First-principles data

Task: estimate the LDA (VWN) result for WHfS₃Se (P3m1, trigonal).
Answer: density of states within about 0.2 eV of the Fermi level 0.256 states/eV per atom

Task: estimate the GGA-PBEsol result for TiMo3 (P4/nmm) (remark: doubtful).
Answer: density of states within about 0.2 eV of the Fermi level 0.658 states/eV per atom

Q: What does TPSS give for RhPt₅ (Cmmm, orthorhombic) (+1.5% (010) biaxial strain)?
A: The density of states within about 0.2 eV of the Fermi level is 1.879 states/eV per atom.

Q: What does DFT-LDA give for D03 Fe₃Al?
A: The density of states within about 0.2 eV of the Fermi level is 1.259 states/eV per atom, the mean Fermi velocity is 1.518 10⁵ m/s, the spin polarisation near the Fermi level is 51.05 % and the largest spin moment on one atom is 2.070 μB.
Experimentally, Fe3Al (Fm-3m) has an ordered moment of 2.14 μB (for Fe, Fe I site).

Task: estimate the r²SCAN result for TaTiNbAu (P4mm, tetragonal).
Answer: density of states within about 0.2 eV of the Fermi level 0.866 states/eV per atom and mean Fermi velocity 3.679 10⁵ m/s

Q: What does AM05 give for Ba₄Pb₂BiAsSb₂ (Pm, monoclinic) (at the lattice parameters of Ba₄Hg₂BiAsSb₂)?
A: The density of states within about 0.2 eV of the Fermi level is 0.197 states/eV per atom.

Task: estimate the HSE result for Fe2CrCSn (P4/mmm) (-3% uniaxial strain along [001]).
Answer: density of states within about 0.2 eV of the Fermi level 0.350 states/eV per atom, spin polarisation near the Fermi level -20.66 % and largest spin moment on one atom 3.092 μB

Q: What does GGA-PBEsol give for Hf₄W (I4/m, tetragonal)?
A: The density of states within about 0.2 eV of the Fermi level is 1.218 states/eV per atom, the shear modulus (Hill average) is 51.52 GPa, the Young's modulus (Hill average) is 135.1 GPa, the elastic constant C11 is 164.2 GPa, the elastic constant C12 is 92.73 GPa and the elastic constant C13 is 86.30 GPa.

Q: What does r²SCAN give for ThCr2Si2-type LaNi₂As₂ (+0.75% (001) biaxial strain)?
A: The density of states within about 0.2 eV of the Fermi level is 0.451 states/eV per atom, the energy relative to the unstrained cell is 0.363 meV/atom and the mean in-plane stress, positive in tension is 0.582 GPa.

Task: estimate the r²SCAN result for ScHf₂N (Cmmm, orthorhombic).
Answer: density of states within about 0.2 eV of the Fermi level 0.680 states/eV per atom, mean Fermi velocity 3.681 10⁵ m/s, Drude plasma energy (mean over directions) 4.120 eV and resistivity times mean free path, ρλ (mean over directions) 12.15 10⁻¹⁶ Ω m²

Task: estimate the SCAN+rVV10 result for TiIr₂Cu (P4/mmm, tetragonal).
Answer: density of states within about 0.2 eV of the Fermi level 0.787 states/eV per atom and mean Fermi velocity 3.078 10⁵ m/s

Task: estimate the rev-vdW-DF2 result for Mo₄Rh₃Pt (Fmm2, orthorhombic).
Answer: density of states within about 0.2 eV of the Fermi level 0.626 states/eV per atom

Q: What does DFT-LDA give for Sr3ZnGe3Si2 (P-62m)?
A: The density of states within about 0.2 eV of the Fermi level is 0.353 states/eV per atom.

Task: estimate the GGA-PBEsol result for Pd8Al (I4/mmm).
Answer: density of states within about 0.2 eV of the Fermi level 1.072 states/eV per atom, shear modulus (Hill average) 56.70 GPa, Young's modulus (Hill average) 155.4 GPa, elastic constant C11 300.2 GPa, elastic constant C12 118.9 GPa and elastic constant C13 180.4 GPa

Task: estimate the TPSS result for Ti₂AgAl₃ (Cmmm, orthorhombic).
Answer: density of states within about 0.2 eV of the Fermi level 0.495 states/eV per atom

Q: What does rev-vdW-DF2 give for W₂Al (I4/mmm, tetragonal)?
A: The density of states within about 0.2 eV of the Fermi level is 0.727 states/eV per atom and the mean Fermi velocity is 3.787 10⁵ m/s.

Q: What does mBEEF give for Sc₃HfGa₂C₂ (P3m1, trigonal)?
A: The density of states within about 0.2 eV of the Fermi level is 0.411 states/eV per atom.

Q: What does TM give for Rh2Co3Ni (C2/m) (+2% uniaxial strain along [001], other dimensions held)?
A: The density of states within about 0.2 eV of the Fermi level is 1.119 states/eV per atom, the spin polarisation near the Fermi level is -42.85 % and the largest spin moment on one atom is 1.942 μB.

Task: estimate the GGA-PBEsol result for Mo₂GaC (R-3m, rhombohedral) (at the lattice parameters of Cr₂GaC) (remark: doubtful: it relaxed to a cell whose proportions differ from the given one's by over 8%).
Answer: density of states within about 0.2 eV of the Fermi level 0.793 states/eV per atom and mean Fermi velocity 3.789 10⁵ m/s

Task: estimate the DFT-LDA result for L10 FePt.
Answer: density of states within about 0.2 eV of the Fermi level 0.769 states/eV per atom, mean Fermi velocity 4.448 10⁵ m/s, spin polarisation near the Fermi level -13.41 % and largest spin moment on one atom 2.699 μB
When it is measured, the ordered moment is 2.8 μB (for Fe, by neutron diffraction, on a bulk sample).

Q: What does OFR2 give for Hf₈CN (Fm-3m, cubic) (at the lattice parameters of Ti₈CN)?
A: The density of states within about 0.2 eV of the Fermi level is 0.716 states/eV per atom.

Task: estimate the GGA-PBEsol result for BaLaZr₂O₆ (P4/mmm, tetragonal).
Answer: density of states within about 0.2 eV of the Fermi level 0.372 states/eV per atom, shear modulus (Hill average) 53.38 GPa, Young's modulus (Hill average) 144.7 GPa, elastic constant C11 319.5 GPa, elastic constant C12 94.67 GPa and elastic constant C13 86.12 GPa

Task: estimate the GGA-PBEsol result for V₃Nb₃Pt₂ (Pmm2, orthorhombic) (at the lattice parameters of Ta₃Nb₃Pt₂).
Answer: density of states within about 0.2 eV of the Fermi level 1.455 states/eV per atom, spin polarisation near the Fermi level 17.65 % and largest spin moment on one atom 0.364 μB

Task: estimate the HSE result for Ba₃LaO₄ (I4/mmm, tetragonal).
Answer: density of states within about 0.2 eV of the Fermi level 0.197 states/eV per atom

Q: What does vdW-DF3-opt2 give for VTa₃ (P4/mmm, tetragonal)?
A: The density of states within about 0.2 eV of the Fermi level is 1.570 states/eV per atom and the mean Fermi velocity is 4.316 10⁵ m/s.

Task: estimate the GGA-PBEsol result for Ca₂YS₃ (P-3m1, trigonal) (-3% [0001] uniaxial strain).
Answer: density of states within about 0.2 eV of the Fermi level 0.223 states/eV per atom, energy relative to the unstrained cell 5.735 meV/atom and uniaxial stress, positive in tension -2.788 GPa

Q: What does HISS give for Mg₂ZrIn (P4/mmm, tetragonal)?
A: The density of states within about 0.2 eV of the Fermi level is 0.458 states/eV per atom.

Q: What does DFT-LDA give for D022 VNi₃ (I4/mmm, tetragonal)?
A: The density of states within about 0.2 eV of the Fermi level is 0.673 states/eV per atom and the mean Fermi velocity is 2.711 10⁵ m/s.

Q: What does WC give for Mg₂AuGa₃ (Pmm2, orthorhombic) (remark: doubtful)?
A: The density of states within about 0.2 eV of the Fermi level is 0.315 states/eV per atom.

Task: estimate the HSE result for BaPt3B2 (P6/mmm) (on the lattice of BaRh3B2).
Answer: density of states within about 0.2 eV of the Fermi level 0.432 states/eV per atom

Task: estimate the GGA-PBEsol result for Ag3AuCu2Sn2 (Amm2).
Answer: density of states within about 0.2 eV of the Fermi level 0.265 states/eV per atom, shear modulus (Hill average) 28.90 GPa, Young's modulus (Hill average) 79.64 GPa, Poisson's ratio (Hill average) 0.378, longitudinal speed of sound in a polycrystal 3.683 km/s and transverse speed of sound in a polycrystal 1.632 km/s

Task: estimate the r2SCAN+D3(BJ) result for Ti3N2 (R-3c).
Answer: density of states within about 0.2 eV of the Fermi level 0.397 states/eV per atom